First-principles data

cubic ScGd3C [Pm-3m, no. 221], cell parameters taken from Gd3ScO
functional: TM
remark: doubtful
magnetic moment: 4.60 μB/atom

trigonal Co3Fe2Ge [P-3m1, no. 164], uniaxial strain ∥ [0001]: -1%
functional: WC
magnetic moment: 1.65 μB/atom

rhombohedral rubidium hexafluoroiridate(V) (RbIrF6) [R-3m, no. 166]
functional: Hartree-Fock
magnetic moment: 0.25 μB/atom

ilmenite-type nickel titanium trioxide, uniaxial strain ∥ [0001]: -1%
functional: PBEsol
remark: not the ground state
magnetic moment: 0.40 μB/atom
experiment: unstrained NiTiO3 (R-3): saturation moment per atom = 0.446 μB (in a saturating field, 1.5 K, pulsed-field magnetisation)

tetragonal Ga2VF4 [I4/mmm, no. 139]
functional: LDA
magnetic moment: 0.29 μB/atom

Sc3CoIn2 [P4/mmm], -1.2% biaxial strain in the (110) plane
functional: BEEF-vdW
magnetic moment: 0.07 μB/atom

tetragonal AuAg2MnS4 [I-42m, no. 121]
functional: PBEsol
magnetic moment: 0.24 μB/atom

tetragonal CoNiS2 [P-4m2, no. 115]
functional: rev-vdW-DF2
remark: not the ground state
magnetic moment: 0.05 μB/atom

L12-ordered Pt3Cr, +0.75% (001) biaxial strain
functional: WC
magnetic moment: 0.66 μB/atom
experiment: unstrained Pt3Cr (Cu3Au type, Pm-3m): saturation moment per atom = 0.545 μB (0 K, ordered state)

tetragonal Zn2MnBa2Sb2O2 [I4/mmm, no. 139]
functional: r2SCAN+SOC
magnetic moment: 0.55 μB/atom

rhombohedral MnCaF6 [R-3m, no. 166], cell parameters taken from SrMnF6
functional: PBEsol+SOC
magnetic moment: 0.37 μB/atom

Fe6SnGe [P4/mmm], on the lattice of Fe6AlGe
functional: LDA (VWN)
magnetic moment: 1.54 μB/atom

monoclinic Ag2CuGd3O6 [C2/m, no. 12]
functional: DD-RSH-CAM
magnetic moment: 1.75 μB/atom

MnS2 [Pa-3]
functional: HSE06
magnetic moment: 0.33 μB/atom

rhombohedral RePbF6 [R-3, no. 148]
functional: HSE06
magnetic moment: 0.38 μB/atom

tetragonal PbMnSeTe [P4mm, no. 99]
functional: rVV10
remark: not the ground state
magnetic moment: 1.25 μB/atom

MnPt3Ga2 [P-3m1]
functional: LDA
remark: not the ground state
magnetic moment: 0.60 μB/atom

orthorhombic NiPt2Mg [Cmmm, no. 65], [010]–[100] shear strain: +6.75%
functional: AM05
magnetic moment: 0.00 μB/atom

rhombohedral HgMn3S2Se2 [R3m, no. 160]
functional: r²SCAN
remark: not the ground state
magnetic moment: 1.88 μB/atom

tetragonal Pd3Co [P4/mmm, no. 123], +1% (001) biaxial strain
functional: HSE06
magnetic moment: 0.78 μB/atom
experiment: unstrained Pd3Co (phase not stated): saturation moment per atom = 0.85 μB (extrapolated to 0 K and infinite field, magnetic induction)

Au2RuBr6 [R-3]
functional: PBEsol
magnetic moment: 0.00 μB/atom

hexagonal Gd2O3 [P-3m1], -3.6% biaxial strain in the (10-10) plane
functional: HSE06
magnetic moment: 2.80 μB/atom

cubic PdMn2Cr [Fm-3m, no. 225]
functional: r²SCAN
magnetic moment: 3.10 μB/atom

tetragonal Heusler FeRh2Sb
functional: WC
magnetic moment: 0.84 μB/atom
experiment: FeRh2Sb (phase not stated): saturation moment per atom = 0.7 μB (77 K, in 7 kOe)